* PtS2Se2Zr (Pm, No. 6), sheet, 2 layers: HSE06@PBE (remark: doubtful) electron affinity 4.56 eV
* GeBiSbSe4, sheet: vdW-DF2 (remark: doubtful) electron affinity 4.97 eV
* Ge2SiSn (P1, No. 1), neutral germanium-on-silicon antisite defect (site 3 of 3), 24-atom cell: DFT (PBE) mean outward shift of the defect site's first shell of neighbours 0.045 Å, largest shift of a host atom 0.050 Å
* (10-10)-oriented GeSn surface (P-3m1, No. 164), 11.1 Å film, hydrogen-capped: DFT (PBEsol) work function 4.32 eV
* BInP2 (P3m1, No. 156), germanium atom occupying an indium lattice site, 1 in 9: r2SCAN meta-GGA density of states within about 0.4 eV of the Fermi level 0.162 states/eV per atom
* (001)-oriented Ni3Sn4 surface (C2/m, No. 12), 15.3 Å film: r2SCAN meta-GGA work function 4.39 eV
* antifluorite Mg2Ge (Fm-3m): DFT (PBE) lattice constant a 6.421 Å, density 3.042 g/cm³, mean distance to the nearest neighbour 2.780 Å, shortest distance between two atoms 2.780 Å [experiment: a = 6.38 Å (antifluorite, 298 K), density 3.09 g/cm³ (298 K)]
* TiW (Cmmm): DFT (PBE) volume 16.2 Å³/atom
* CrSiTe3 (chromium silicon telluride) (R-3, No. 148), aluminum atom occupying a silicon lattice site, 1 in 6: PBE+D3(BJ) (remark: doubtful: the moment doesn't fit the electron count, so bands are partly filled on this k-mesh) net spin moment of the cell 18.11 μB, largest spin moment on one atom 2.841 μB
* ilmenite lithium niobate: DFT (PBE) lattice constant a 5.242 Å, lattice constant c 14.43 Å, density 4.291 g/cm³, mean distance to the nearest neighbour 1.947 Å, mean distance from Nb to its 3 nearest neighbours 1.893 Å [experiment: a = 5.212, c = 14.356 Å (diffraction); LiNbO3 (trigonal 3m, R3c): density 4.64 g/cm³ (single crystal)]
* NiS (nickel(II) sulfide) (P42/mmc, No. 131), (101) surface plane, 8.5 Å film: HSE06 hybrid DFT calculated band gap 1.46 eV [experiment: bulk NiS (hexagonal NiAs-type, low-temperature phase, P63/mmc): band gap 0.15 eV (single crystal, optical reflectivity)]
* HfO2 (hafnium oxide) (Pbca, No. 61), (001) surface plane, 10.2 Å film: DFT-LDA ionization potential 7.60 eV
* CoGeTi (P31m, No. 157): r2SCAN meta-GGA density of states within about 0.4 eV of the Fermi level 0.655 states/eV per atom, spin polarisation near the Fermi level -0.46 %, largest spin moment on one atom 0.823 μB
* alpha-MnTe (P63/mmc), (11-20) surface, 8.4 Å film: DFT (PBEsol) (remark: not the ground state) work function 4.66 eV [experiment: MnTe (P63/mmc): work function 5.14 eV (film, UPS)]
* MgGeN2 (magnesium germanium nitride) (R3m, No. 160), oxygen atom occupying a nitrogen lattice site (next to 1 Ge), 1 in 32: DFT (PBE) lattice constant a 3.247 Å, lattice constant c 16.29 Å, mean distance from the doped site to its nearest neighbour 1.855 Å, change in volume per atom 0.583 %
* As2BiO10Sb (P-1, No. 2), neutral oxygen vacancy (site 2 of 5), 28-atom cell, from the pure elements: SCAN (remark: doubtful: it includes the strain energy of another functional's geometry) formation energy 2.17 eV
* FeNiPt2 (C2/m, No. 12): WC magnetic moment 1.21 μB/atom
* PbSe4Sn3 (Pm-3m, No. 221): DFT-LDA energy of mixing from PbSe and SnSe in the Fm-3m structure 2.889 meV/atom
* C (carbon), oxygen at a substitutional site in a sheet, 1 in 32: DFT (PBE) ionization potential 4.00 eV
* In2Al2SiO8 (C2/m): SevenNet-0 (machine-learned potential) bulk modulus 146 GPa
* CdI2-type iron(II) iodide, aluminum atom occupying an iron lattice site, 1 in 8: rev-vdW-DF2 density of states within about 0.4 eV of the Fermi level 0.903 states/eV per atom, spin polarisation near the Fermi level -11.72 %, net spin moment of the cell 4.623 μB, largest spin moment on one atom 3.330 μB
* HfO8Ti2V (Cm, No. 8): mBJ magnetic moment 0.08 μB/atom
* AgCu3Ta2 (P3m1, No. 156): r2SCAN meta-GGA density of states within about 0.4 eV of the Fermi level 0.543 states/eV per atom
* Na2NbO6Sb (Fm-3m, No. 225): DFT (PBE) volume 12.4 Å³/atom